Q: What does HSE give for a neutral C vacancy (next to 2 Nb and 4 V) in V2TaNb2C5 (C2/m) (30-atom cell)?
A: The density of states within about 0.4 eV of the Fermi level is 0.351 states/eV per atom.

Task: estimate the BEEF-vdW result for the monoclinic Sr4Cu2Al3 (110) surface (C2/m) (7.8 Å film).
Answer: density of states within about 0.2 eV of the Fermi level 0.845 states/eV per atom

Q: What does HSE give for monoclinic Sc4BBrCl4 (C2/m) (remark: doubtful: it includes the strain energy of another functional's geometry)?
A: The formation energy is -1.7 eV/atom.

Q: What does AM05 give for neutral V_Nb in tetragonal ScNbPd6 (P4/mmm) (32-atom cell, from the pure elements) (remark: doubtful: it includes the strain energy of another functional's geometry)?
A: The formation energy is 2.4 eV.

Q: What does r²SCAN give for Sn_Al in hexagonal BeLa3AlS7 (P63) (1 in 4)?
A: The calculated widest gap near the Fermi level is 1.253 eV and the calculated gap between filled and empty levels is 0.243 eV.

Task: estimate the r²SCAN result for the hexagonal Sc3MnAl3Si2 (10-10) surface (P-62m) (11.4 Å film) (remark: not the ground state).
Answer: work function 3.3 eV

Task: estimate the GGA-PBEsol result for the tetragonal NiAlS2 (110) surface (I-42d) (5.5 Å film).
Answer: magnetic moment 0.2 μB/atom

Task: estimate the HSE result for S substituting for Se (site 2 of 2) in Pb2SeTe (P2/m) (1 in 6) (remark: doubtful: the cells may differ in a second way, such as a distortion that only some of them made, so their differences needn't come from the stated change).
Answer: calculated widest gap near the Fermi level 0.959 eV
As measured, undoped PbSe0.5Te0.5 (alloy, Fm-3m) has a band gap of 0.3 eV (300 K, optical gap).

Q: What does optB88-vdW give for hexagonal TaWS2Te2 (P-6m2)?
A: The density of states within about 0.4 eV of the Fermi level is 0.660 states/eV per atom.

Task: estimate the r2SCAN+rVV10 result for neutral Te_S (site 2 of 3) in monoclinic Pb2Cd2S3Te (Pm) (32-atom cell, from the pure elements).
Answer: formation energy 0.7 eV

Task: estimate the DFT-LDA result for monoclinic BaSrCuO3 (C2/c) (remark: doubtful: it includes the strain energy of another functional's geometry).
Answer: formation energy -2.5 eV/atom

Q: What does PBEsol+DMFT give for Al substituting for Ge in hexagonal MnCoGe (P63/mmc) (1 in 12)?
A: The largest lasting moment of a d shell in the paramagnet is 3.162 μB and the largest instantaneous moment of a d shell is 3.397 μB.

Q: What does r2SCAN+rVV10 give for a free-standing 2D crystal of monoclinic Hf4ZrS5Se5 (Cm) (1 layer) (remark: doubtful)?
A: The electron affinity is 5.0 eV.

Q: What does HSE give for the tetragonal RhPd5 (110) surface (P4/mmm) (5.8 Å film) (remark: doubtful)?
A: The density of states within about 0.2 eV of the Fermi level is 0.972 states/eV per atom.

Q: What does r²SCAN give for the orthorhombic Nb2IrPdSi2 (010) surface (Pmc21) (7.3 Å film)?
A: The surface energy is 2.8 J/m2.

Task: estimate the r2SCAN+SOC result for the (100) surface of Rh2PtIn (I4/mmm) (6.0 Å film).
Answer: calculated band gap 0.0 eV